DFT results

rock-salt CsF [Fm-3m]; PBE+SOC; atomic volume: 28.3 Å³/atom; vs observed: volume = 27.11 Å³/atom (diffraction)
Ca2OS [P-4m2, no. 115]; rev-vdW-DF2; atomic volume: 17.4 Å³/atom
Tl3Pb [P63/mmc]; PBE; atomic volume: 31.6 Å³/atom
NiAg [Cmmm, no. 65]; PBEsol; atomic volume: 13.7 Å³/atom